| formula | symmetry | system | theory | volume [Å³ per atom] | observed |
|---|---|---|---|---|---|
| cubic MgLi2 | Fd-3m | biaxial ε∥ = +1%, (001) plane | DFT-LDA | 18.7 | - |
| Ru3IrO8 | Cmmm | - | r2SCAN meta-GGA | 10.5 | - |
| orthorhombic K2CuAs | Cmcm | - | DFT (PBE) | 28.8 | - |
| rhombohedral ordered Ge2.5Si0.5N4 | R-3m | - | DFT (PBE) | 9.9 | - |
| cubic Cu2Te (copper(I) telluride) | F-43m | - | DFT (PBEsol) | 17.6 | - |
| CsCl-type TaMo | - | - | r2SCAN meta-GGA | 16.7 | - |
| tetragonal ordered LiTa0.5Nb0.5O3 | P4/mmm | - | DFT (PBEsol) | 12.1 | - |
| epsilon-tantalum nitride | P-62m | - | PET-OMAD-S (machine-learned potential) | 11.2 | volume = 11.34 Å³/atom (diffraction) |
| Sr4ZrTi3O12 | Pmmm | at 2 GPa | PET-MAD-S 1.6 (machine-learned potential) | 12.4 | - |
| orthorhombic MnFe3Ge8 | C222 | uniaxial [010] strain of -2% | DFT-LDA | 13.3 | - |
| Li2IrOsO6 | R-3 | - | PET-OMat-S (machine-learned potential) | 10.1 | - |
| tetragonal ordered PbSn0.5Ge0.5 | P-4m2 | - | DFT (PBEsol) | 34.8 | - |
| orthorhombic HfTi2TaSi4 | Pmmm | at a pressure of 4 GPa | DFT (PBEsol) | 14.8 | - |
| monoclinic TaVS5 | P2/m | - | PET-MAD-S 1.6 (machine-learned potential) | 20.1 | - |
| wurtzite magnesium oxide | - | at a pressure of 6 GPa | PBEsol+D3 | 10.6 | MgO (Fm-3m) at ambient pressure: volume = 9.31 Å³/atom (296 K, diffraction) |
| rhombohedral ordered SnSe0.5Te0.5 | R-3m | - | DFT (PBE) | 30.3 | - |
| α-SnO | P4/nmm | - | DFT-LDA | 16.9 | volume = 17.46 Å³/atom (diffraction) |
| monoclinic Ga3Al2BN6 | Cm | - | DFT-LDA | 9.9 | - |
| tetragonal VMo4Si10 | I4/mmm | - | SCAN | 13.2 | - |
| trigonal Ti3Ta5C4 | P3m1 | biaxial ε∥ = -1%, (0001) plane | r2SCAN meta-GGA | 13.3 | - |
| rhombohedral ordered TiTa0.5Nb0.5N2 | R3m | biaxial ε∥ = -1.6%, (0001) plane | PET-OMAD-S (machine-learned potential) | 9.8 | - |
| InScO3 | R3c | at 20 GPa | DFT (PBEsol) | 11.1 | - |
| tetragonal Sr2HfNbO6 | P4/mmm | uniaxial [110] strain of +0.75% | PET-OMAD-S (machine-learned potential) | 13.4 | - |
| monoclinic Ta2TiVC4 | P2/m | - | DFT (PBE) | 10.4 | - |